Measurements on MgTe (F-43m) find a band gap of 3.5 eV (quoted in the Experimental column of Table 1). At the DFT-HSE06 level, MgTe (Pmmn) shows a theoretical minimum direct band gap of 3.196 eV.
According to DFT-PBEsol, orthorhombic CSi5 (Imm2) (under 6 GPa pressure) (remark: doubtful) has a dimensionless electron–phonon coupling λel-ph of 0.229 and a mean free path le of conduction electrons at 300 K of 11.75 nm.
According to DFT-HSE06, hexagonal Al9Ni2Sr (P6/mmm) (remark: doubtful: it includes the strain energy of another functional's geometry) has a heat of formation of -0.41 eV/atom.
At the AM05 level, tetragonal rubidium tetrachlorozincate (Rb2ZnCl4) (I4/mmm) (remark: without LO-TO splitting) shows a highest optical phonon frequency at Γ of 217 cm^-1.
According to DFT-PBEsol, cubic Au2CdSc (Fm-3m) has a D(E) averaged from about 0.2 eV below to about 0.2 eV above EF of 0.516 states/eV per atom and an average Fermi velocity of 6.965 10⁵ m/s.
At the DFT-HSE06 level, orthorhombic Fe2MnPd (Cmmm) (remark: not the ground state) shows a theoretical bandgap of 0.00 eV.
According to DFT-r2SCAN, orthorhombic ordered Sn0.5Ge0.25Si0.25 (Fmm2) (biaxially strained by -0.5% in the (100) plane) has a volume per atom of 29.2 Å³/atom.
According to MACE-MPA-0 (machine-learned potential), TaSi2C3 (P3m1) (-1% uniaxial strain along [0001]) has a lowest optical-branch frequency at the BZ center (negative for an imaginary mode) of 112.8 cm^-1.
At the r2SCAN+D3(BJ) level, tetragonal BrI2Li2Na (I4/mmm) (remark: without LO-TO splitting) shows a highest optical phonon frequency at Γ of 189 cm^-1.
According to DFT-HSE06, monoclinic BaCaSr3Te5 (Cm) (remark: doubtful: it includes the strain energy of another functional's geometry) has a formation energy referenced to the C2/m phases of BaCa4Te5 and BaSr4Te5 of 4.583 meV atom⁻¹.
In the lab, Ni3Sb (δ, Pmmn) shows a formation enthalpy of -75.3 kJ/mol. At the PET-OMat-S (machine-learned potential) level, tetragonal Ni3Sb (I4/mmm) shows a heat of formation of -0.12 eV/atom.
At the DFT-HSE06 level, trigonal AsNOTh2 (P3m1) (biaxially strained by +0.5% in the (0001) plane) shows a theoretical bandgap of 1.56 eV.
According to DFT-HSE06, rhombohedral CdMg2S2Se (R3m) (under 4 GPa pressure) has a volume per atom of 23.2 Å³/atom.
Measurements on unstrained NbTe2 (monoclinic distorted 1T, C2/m) find a highest zone-centre phonon of 254.1 cm⁻¹ (Raman spectroscopy). At the rVV10 level, 1T-niobium ditelluride (P-3m1) ([11-20] axis strained by +2.25%, remaining dimensions unchanged) (remark: without LO-TO splitting) shows a highest optical phonon frequency at Γ of 239 cm^-1.
According to DFT-HSE06, In2GaAl2As5 (R3m) (at 1 GPa) has a theoretical bandgap of 1.07 eV.
According to rev-vdW-DF2, B1 zirconium carbide (uniaxial strain ε = -2% along [111]) has a D(E) averaged from about 0.2 eV below to about 0.2 eV above EF of 0.151 states/eV per atom, an average Fermi velocity of 5.399 10⁵ m/s, a strain-induced change in total energy of 6.265 meV atom⁻¹ and a stress along the uniaxial loading direction (positive for tension) of -7.707 GPa.
According to DD-PBE0, rhombohedral AlSSi (R-3m) (biaxially strained by +0.75% in the (0001) plane) has a theoretical minimum direct band gap of 2.231 eV.
According to DFT-PBEsol, trigonal HfSSe5Zr2 (P3m1) (remark: doubtful: it includes the strain energy of another functional's geometry) has a heat of formation of -1.39 eV/atom.
At the SevenNet-l3i5 (machine-learned potential) level, tetragonal AgF4Sb (P4/mmm) shows a volume per atom of 15.2 Å³/atom.
According to DFT-HSE06, TiNH (F-43m) (+3% shear strain between [001] and [110]) has a theoretical bandgap of 1.27 eV.
According to revPBE0, Li2Zn2PSb (R3m) has a theoretical minimum direct band gap of 1.472 eV.
At the DFT-r2SCAN level, tetragonal AuLa5 (P4/mmm) shows a D(E) averaged from about 0.4 eV below to about 0.4 eV above EF of 1.358 states/eV per atom.
At the PBEsol+SOC level, trigonal CdMnO3Zn (P-3m1) (remark: not the ground state) shows a total magnetic moment per atom of 0.83 μB per atom.
At the optB86b-vdW level, orthorhombic Hf2N2Sc (Immm) (using the ScTi2N2 cell parameters) shows a D(E) averaged from about 0.2 eV below to about 0.2 eV above EF of 0.518 states/eV per atom.